Calculated properties

[hybrid DFT (HSE06)] LiScTiCoCu2Al3 (Pm): calculated energy gap = 0.0 eV
[PET-MAD-S 1.6+D3(BJ) (machine-learned potential)] indium gallium aluminum arsenide (In4GaAlAs6) (Cm, #8), +1.6% biaxial strain in the (001) plane: V/N = 27 A^3/atom
[DFT (PBEsol)] tantalum platinum silicide (Ta2PtSi2) (Immm, #71): near-Fermi-level density of states (DOS, window half-width ≈ 0.2 eV) = 0.307 states/eV per atom, G_VRH = 116.2 GPa, Young's modulus (Voigt–Reuss–Hill average) = 299.6 GPa, Voigt-Reuss-Hill Poisson ratio ν_VRH = 0.288, longitudinal acoustic velocity (polycrystalline average) = 5.364 km/s, isotropic aggregate VS = 2.924 km/s
[DFT (r2SCAN)] Cu5Ge (C2/m), -1.2% biaxial strain in the (100) plane: near-Fermi-level density of states (DOS, window half-width ≈ 0.2 eV) = 0.277 states/eV per atom, strain energy = 2.938 meV atom⁻¹, average in-plane normal stress (+ tensile, − compressive) = -3.055 GPa
[PET-OMAD-S+D3(BJ) (machine-learned potential)] Sb2STe2 (Cm, #8): heat of formation = -0.1 eV per atom
[rVV10] C4H7N3Se2 (P2_1/c, #14) (remark: doubtful: the cells may differ in a second way, such as a distortion that only some of them made, so their differences needn't come from the stated change): effective mass of electrons = 0.50 m0
[hybrid DFT (HSE06)] ordered Ge0.5Sn0.5Ta2C2 (I-4, #82): near-Fermi-level density of states (DOS, window half-width ≈ 0.2 eV) = 0.385 states/eV per atom
[SCAN] CsAlAsH (P3m1, #156), +2.4% biaxial strain in the (0001) plane: effective mass of electrons = 0.18 m0
[DFT (PBEsol)] SiTe2 (I4/mcm): heat of formation = 0.3 eV per atom
[DFT (r2SCAN)] Sr4ZnCdSi4O2S12 (P-4), +3% uniaxial strain along [100], other dimensions held: effective mass of electrons = 0.38 m0
[DFT (r2SCAN)] ordered Ba0.5Ca0.5Sc2O4 (F-43m, #216): effective mass of electrons = 0.90 m0
[optPBE-vdW] tantalum tungsten carbide (TaW2C2) (R-3m, #166): near-Fermi-level density of states (DOS, window half-width ≈ 0.2 eV) = 0.393 states/eV per atom
[DFT (PBEsol)] PtMn (P4/mmm), +1.5% uniaxial strain along [100]: magnetic moment per atom = 0.0 Bohr magnetons per atom
[DFT (LDA)] zirconium telluride (ZrTe5) (Cmcm, #63), +0.75% uniaxial strain along [001]: calculated energy gap = 0.0 eV; vs experiment: unstrained ZrTe5 (orthorhombic Cmcm): band gap 0.01 eV (single crystal, 2 K, magneto-optical transmission)
[LAK] copper aluminum telluride (CuAlTe2) (R3m, #160): V/N = 29 A^3/atom
[hybrid DFT (HSE06)] BaCuMnTe3 (P21/m): calculated energy gap = 0.0 eV